We ran RPBE on rock-salt SmTe (Fm-3m, No. 225) (4f electrons in the valence) and found that its theoretical electronic band gap is 0.00 eV. In experiments on it, the band gap is 0.63 eV (cubic, 4f-5d transition).
We ran r²SCAN+D4 on C15 HfZn2 (Fd-3m) and found that its longitudinal sound speed is 4.63 km/s, its vT is 2.71 km/s and its Debye characteristic temperature is 355 K. As measured, HfZn2 (Fd-3m) has a Debye temperature of 289 K (cubic Laves, MgCu2 type, calorimetric, low-temperature heat capacity).
We ran r²SCAN on D022 Al3Ti and found that its lattice parameter along the a axis is 3.821 Å and its unit-cell parameter c is 8.559 Å. When it is measured, a = 3.84, c = 8.596 Å (tI8).
When NaAsSe2 (Pbca) is calculated with r²SCAN+rVV10, the cell volume per atom is 25.8 Å3/atom. In experiments on it, the volume is 26.13 Å³/atom (diffraction).
When cubic Laves phase Pt2Gd is calculated with PBE0, the spin moment at the Gd site is 7.09 μB.
When Cr2AlC MAX phase (P63/mmc) is calculated with vdW-DF2, the orientation-averaged shear modulus G is 113 GPa, the E (polycrystalline average) is 271 GPa, the ν (polycrystalline) is 0.201, the elastic stiffness c11 is 293 GPa, the elastic stiffness c12 is 60.0 GPa and the elastic stiffness c13 is 86.8 GPa. Experimentally, Cr2AlC (P63/mmc) has a shear modulus of 116 GPa (211 MAX phase), a Young's modulus of 288 GPa (211 MAX phase) and a Poisson's ratio of 0.2.
We ran GGA-PBE on Zr5Sn3 (P63/mcm) and found that its lattice parameter along the a axis is 8.538 Å and its unit-cell parameter c is 5.802 Å. Measurements on it find a = 8.461, c = 5.777 Å (hexagonal Mn5Si3-type, powder XRD Rietveld refinement).
We ran HSE06+D3 on zero-dimensional perovskite PbCs4Br6 (R-3c, No. 167) and found that its maximum phonon frequency at Γ with the non-analytical term correction is 133 cm⁻¹.
We ran rVV10 on rutile PbO2 and found that its cell volume per atom is 15.0 Å3/atom. In experiments on it, the volume is 13.87 Å³/atom (diffraction).
When NaTl-type InLi is calculated with BEEF-vdW (remark: from a calculation that gave no moduli), the elastic stiffness c11 is 29.0 GPa, the elastic stiffness c12 is 31.4 GPa, the elastic stiffness c13 is 31.4 GPa, the elastic stiffness c33 is 29.0 GPa, the elastic stiffness c44 is 20.2 GPa and the elastic stiffness c66 is 20.2 GPa. Experiment gives it a C11 of 55.89 GPa (single crystal, 293 K, ultrasonic), a C12 of 41.69 GPa (single crystal, 293 K, ultrasonic) and a C44 of 26.66 GPa (single crystal, 293 K, ultrasonic).
When TaAgO3 (R3c, No. 161) is calculated with r²SCAN, the theoretical electronic band gap is 2.30 eV.
We ran revPBE on YbTe (Fm-3m, No. 225) and found that its cell volume per atom is 32.5 Å3/atom. Experimentally, it has a volume of 32.31 Å³/atom (diffraction).